formula	symmetry	theory	average volume per atom [A^3/atom]	observed
ordered Si0.875Ge0.125	P-43m, cubic	MACE-MPA-0 (machine-learned potential)	21	-
Lu3GaO6	R-3, rhombohedral	SevenNet-l3i5 (machine-learned potential)	13	-
PdPb2	I4/mcm, tetragonal	PET-OMAD-S (machine-learned potential)	23	volume = 22.95 Å³/atom (diffraction)
ordered In0.6Ga0.4P	I-4m2, tetragonal	PBE	24	-